Computed values

According to r2SCAN, lanthanum yttrium bismuth telluride (La2YBiTe2) (Imm2) (uniaxial strain ε = -2.4% along [001]) has a mean atomic volume of 33 Å^3/atom.
According to SCAN, Pb3Se2SnTe2 (P4mm) (remark: doubtful: it includes the strain energy of another functional's geometry) has an E_form of -0.4 eV per atom.
At the PBEsol level, silver nickel fluoride (AgNiF4) (P21/c) (90° spin spiral) shows a nearest-neighbor distance averaged over all atoms of 1.953 Å.
According to SevenNet-0 (machine-learned potential), the Mg-Ta-Pd compound MgTaPd6 (P4/mmm) has an elastic tensor component C44 of 52.77 GPa, a Poisson's ratio (Hill) of 0.369, an aggregate compressional wave velocity V_P of 4.225 km s⁻¹, an aggregate shear-wave velocity V_S of 1.927 km s⁻¹ and a θ_D^el of 258.1 K.
At the r2SCAN level, the Y-Pt-Ni compound Y3Pt2Ni3 (P-62m) shows a theoretical density of 9.387 g/cc, a nearest-neighbor distance averaged over all atoms of 2.632 Å, an a of 6.540 Å, a c of 3.978 Å and an average nearest-neighbor distance at the 12-coordinate Ni site of 3.029 Å.
According to HSE06, silica (SiO2) (I41/amd) (initially I41/amd) has a computed band gap E_g of 7.5 eV. When SiO2 (phase not stated) is measured, the band gap is 9.0 eV (300 K).
According to PBEsol, barium chromium oxide (BaCr2O5) (Pmmn) (+4.5% strain along [001], no Poisson relaxation) (remark: doubtful: the result may have an error that comes from the set-up or the analysis) has a largest on-site spin moment of 1.486 Bohr magnetons.
According to r2SCAN, the Fe-Co-Pt compound FeCo9Pt2 (P3m1) (+1% isotropic strain within the (11-20) plane) has a net magnetization of 1.6 μ_B/atom.
According to r2SCAN, Ge13C (I-4m2) has an average DOS within approximately ±0.4 eV of the Fermi level of 0.075 states/eV per atom.
At the r2SCAN+D3(BJ) level, BrI2Ti (Ama2) (uniaxial strain ε = +1% along [010]) shows a net magnetization of 0.2 μ_B/atom.
According to LDA, C28H12F4N4O2S2 (P-1) (under 4 GPa pressure) has a computed minimum vertical band gap of 0.314 eV.
According to HSE06, CsNa2PSe4 (I-42m) has an E_form of -0.9 eV per atom.
At the SevenNet-0 (machine-learned potential) level, S2Se4TaTe2V3 (P3m1) (remark: doubtful: it includes the strain energy of another functional's geometry) shows an E_form of -0.7 eV per atom.
According to r2SCAN, Pd2PtCd2O8 (C2/m) has a computed band gap E_g of 1.3 eV.
According to PET-OMat-S (machine-learned potential), the Rh-Pt compound Rh2Pt7 (Fmmm) (remark: without LO-TO splitting) has a highest-frequency Γ mode without LO–TO splitting of 181 cm-1.
According to r2SCAN, scheelite zirconium germanate (strained +4.5% in shear between [100] and [001]) (remark: doubtful) has a hole eff. mass (directional harmonic avg.) of 1.372 m₀.
At the PBEsol level, the Co-Cu-Al compound Co5CuAl4 (P4/mmm) shows an average DOS within approximately ±0.2 eV of the Fermi level of 0.674 states/eV per atom, a spin polarization P close to the Fermi level of -38.06 %, an isotropic shear modulus μ (Hill approximation) of 116.7 GPa, an isotropic Young's modulus in the Voigt–Reuss–Hill (VRH) scheme of 292.0 GPa, an elastic tensor component C11 of 297.7 GPa and an elastic tensor component C12 of 142.3 GPa.
At the PET-MAD-S 1.6 (machine-learned potential) level, BaCaCdAs2 (Cmc21) shows an E_form of -1.2 eV per atom.
At the PBEsol level, lead cadmium tin sulfide (PbCdSn2S4) (P2/m) shows a mean atomic volume of 23 Å^3/atom.
According to HSE06, rock-salt mercury selenide has a mean atomic volume of 24 Å^3/atom. Experimentally, HgSe (F-43m) has a volume of 28.15 Å³/atom (diffraction).
At the r2SCAN level, cadmium tantalum nitride (Cd2TaN3) (C2/m) shows an E_form of -0.3 eV per atom.
According to PBEsol, C2CrN2Ti3 (P3m1) has an incompressibility of 279 GPa.
According to rev-vdW-DF2, W2Ti2Se3Te5 (P3m1) has an E_form of -0.5 eV per atom.
At the PBEsol level, EuNiGe3 (I4mm) shows a net magnetization of 1.3 μ_B/atom. Measurements on EuNiGe3 (I4mm) find a saturation moment per atom of 1.4 μB (BaNiSn3-type tetragonal, single crystal, in a saturating field, 1.8 K, single-crystal magnetisation).